Computed values

formula; symmetry; system; method; remark; volume [Å³ per atom]; measured
rhombohedral Li4AgCuP2; R3m, no. 160; -; PET-MAD-S 1.6 (machine-learned potential); -; 13; -
hexagonal TiSiO4; P-6m2, no. 187; +3% axial strain in the [1-100] direction; r2SCAN; -; 21; -
tetragonal Cs3NbO8; I-42m, no. 121; -; r2SCAN; -; 19; -
hexagonal Na2InSn; P63/mmc, no. 194; -; PBE; -; 30; -
trigonal AgAuB2C2; P-3m1, no. 164; -1% isotropic strain within the (0001) plane; rev-vdW-DF2; -; 11; -
cubic FeAl; Pm-3m, no. 221; -1% isotropic strain within the (110) plane; PBEsol; -; 11; unstrained FeAl (Pm-3m): volume = 12.32 Å³/atom (diffraction)
tetragonal MnZn2S3; I-4m2, no. 119; -; MACE-MPA-0 (machine-learned potential); -; 21; -
monoclinic Ru3Ga4; C2/m, no. 12; +0.5% isotropic strain within the (100) plane; PET-MAD-S 1.6 (machine-learned potential); -; 16; -
cubic AlP; -; under 6 GPa; GFN1-xTB (tight binding); -; 20; -
trigonal GaAlSb2; P3m1, no. 156; -; PBE+D3(BJ); -; 29; -
trigonal W2Mo2SSe7; P3m1, no. 156; -2.4% isotropic strain within the (0001) plane; GFN1-xTB (tight binding); -; 18; -
Hf5Ge3; P63/mcm; -; r2SCAN; -; 19; -
rhombohedral CuZnSe2; R3m, no. 160; -; PET-OMat-S (machine-learned potential); -; 22; -
Sr2TiSnO6; I4/m; -1.2% biaxial strain in the (001) plane; MACE-MPA-0 (machine-learned potential); -; 13; -
HfTi2V3N6; C2/m; -; GFN1-xTB (tight binding); doubtful: it relaxed to a cell whose proportions differ from the given one's by over 8%; 9; -
scheelite-type RbTcO4; -; -; LDA; -; 16; volume = 18.70 Å³/atom (diffraction)
rhombohedral ScTlSe2; R-3m, no. 166; -1.2% axial strain in the [0001] direction; PBEsol; -; 25; -
tetragonal Ge5As3; P4/mmm, no. 123; ordered P4/mmm structure with 42% unlike-atom pairs; PBE; -; 20; -
4H-SiC; -; starting from the P63mc structure; PBE; -; 10; SiC (R3m): volume = 10.35 Å³/atom (diffraction)
rhombohedral ScYN2; R-3m, no. 166; -; PET-MAD-S 1.6 (machine-learned potential); -; 13; -
ZrSSe; C2; -; PBEsol; -; 24; -
alpha-Ge3N4; -; -1.6% isotropic strain within the (0001) plane; PBEsol; -; 12; -
orthorhombic KScSn2O6; Pmm2, no. 25; -; r2SCAN; -; 14; -
alpha-cristobalite SiO2; -; -; non-SCC DFTB (tight binding); -; 14; volume = 14.11 Å³/atom (10 K, diffraction)
rhombohedral GaAl3O6; R-3, no. 148; -3% axial strain in the [0001] direction; CHGNet 0.3.0 (machine-learned potential); -; 9; -
monoclinic LuScTa2O8; P2, no. 3; -1% axial strain in the [001] direction; MACE-MPA-0+D3(BJ) (machine-learned potential); -; 12; -
θ-Ni2Si; P63/mmc, no. 194; under 10 GPa; PBEsol; -; 10; Ni2Si (P63/mmc) at ambient pressure: volume = 10.51 Å³/atom (diffraction)
orthorhombic WMoGeSi3; Amm2, no. 38; -; PET-OMAD-S (machine-learned potential); -; 14; -
tetragonal HfZr2GeO8; P-4m2, no. 115; -; MACE-MPA-0+D3(BJ) (machine-learned potential); -; 11; -
Rb2Mg2SbBi; P4mm; +1% uniaxial strain along [001]; PBE; -; 36; -
hollandite-type KIr4O8; I4/m, no. 87; +1% axial strain in the [001] direction; PBE; -; 13; unstrained KIr4O8 (I4/m): volume = 12.23 Å³/atom (110 K, diffraction)
SrPbHf2O6; P4/mmm; -; LDA; -; 13; -